DFT results

As measured, GaAs (F-43m) has a volume of 22.59 Å³/atom (diffraction). DFT-LDA predicts that zinc-blende GaAs [F-43m] has a volume of 22 Å^3/atom.
DFT (PBE) gives TiAl2 [Cmmm] (+2.4% uniaxial strain along [100], other dimensions held) (remark: without LO-TO splitting) a highest Γ-point phonon frequency of 339 cm⁻¹.
DFT (PBE) predicts that SnCSi2O8 [P3] has a ΔHf of -1.9 eV/atom.
vdW-DF2 gives Al2Cd2O5 [P-3m1] (pressurized to 4 GPa) a calculated band gap Eg of 0.8 eV.
PET-OMat-S (machine-learned potential) predicts that Fe2CoPt [R3m] has a volume of 13 Å^3/atom.
DFT (PBE) predicts that sulvanite NbCu3S4 [P-43m] has a bulk modulus B of 40 GPa.
MACE-MPA-0 (machine-learned potential) gives LiFeS2O8 [C2/m] (at 6 GPa) a volume of 11 Å^3/atom.
DFT (r2SCAN) predicts that CdAu2SiS4 [I-42m] (pressurized to 4 GPa) has a harmonic mean of the directional hole effective masses of 0.312 m0.
AM05 gives InCuAgRu [Pmmm] a density of states within about 0.2 eV of the Fermi energy of 0.736 states/eV per atom and a ⟨vF⟩ of 3.346 10⁵ m/s.
SevenNet-l3i5 (machine-learned potential) gives HgAgN [P-6m2] (remark: doubtful: the cell is unstable against strain in DFT) an elastic modulus C44 of 11.47 GPa.
PBE0@PBE gives LiBaH3 [Pm-3m] a calculated min. direct gap of 4.264 eV.
PET-MAD-S 1.6 (machine-learned potential) predicts that Ga6PAs2Sb3 [Pm] (-0.75% uniaxial strain along [001]) has a volume of 25 Å^3/atom.